Computed values

Sn2Te5 (C2/m), (010) surface, 8.6 Å film by WC → EA 4.0 eV
Sn3GaPd4Y2 (C222) by r2SCAN+SOC → density of states within about 0.4 eV of the Fermi energy 0.474 states/eV per atom
InHf4GeN2 (P-6m2), neutral In-site vacancy (VIn), 32-atom supercell by vdW-DF3-opt2 → density of states within about 0.4 eV of the Fermi energy 0.439 states/eV per atom
(001)-oriented GaZn8Ag2 surface (C2/m), t_film = 19.0 Å by HSE06 → electron work function 4.1 eV
ordered Ga0.875Al0.125As (Fmm2), Si substituting for Ga (SiGa) (site 2 of 3), substitution level 1/14 by PBEsol → computed largest eigenvalue gap in the neighborhood of the Fermi level 0.518 eV, computed HOMO-LUMO gap 0.000 eV
h-BN, two-dimensional crystal, 1-layer-thick film by non-SCC DFTB+LJ (tight binding) → computed smallest valence-to-conduction band gap at the same k-point 3.947 eV [experimental value: BN (hexagonal (h-BN), P63/mmc): smallest direct gap = 6.45 eV (film, doped, 300 K, photocurrent excitation spectroscopy)]
Sn3IrLa, film with its surfaces parallel to the (100) planes, thickness: approx. 10 Å, indexing: ordered cell, substitution: Cd for outermost Sn by HSE06 → density of states within about 0.2 eV of the Fermi energy 0.346 states/eV per atom
delta-SnAu (P6_3/mmc), Mo substituting for Sn (MoSn), substitution level 1/16 by PBEsol → density of states within about 0.4 eV of the Fermi energy 0.414 states/eV per atom, degree of spin polarisation around E_F 3.17 %, net spin magnetisation per cell 3.291 Bohr magnetons, largest atomic spin magnetic moment 2.332 Bohr magnetons
W2B3 (Imm2) by PBEsol → density of states within about 0.2 eV of the Fermi energy 0.259 states/eV per atom
Al2Ag2La (P4/nmm), neutral Al-site vacancy (VAl) (5-fold site), 40-atom supercell by AM05 → density of states within about 0.4 eV of the Fermi energy 0.631 states/eV per atom
VTa2C2Si (I4mm), neutral Si-site vacancy (v_Si), relative to the pure elements, supercell of 30 atoms by r2SCAN → defect formation energy 1.2 eV
(001)-oriented NiPt2 surface (I4/mmm), t_film = 16.5 Å by HSEsol (remark: doubtful: it includes the strain energy of another functional's geometry) → surface formation energy 2.0 J m-2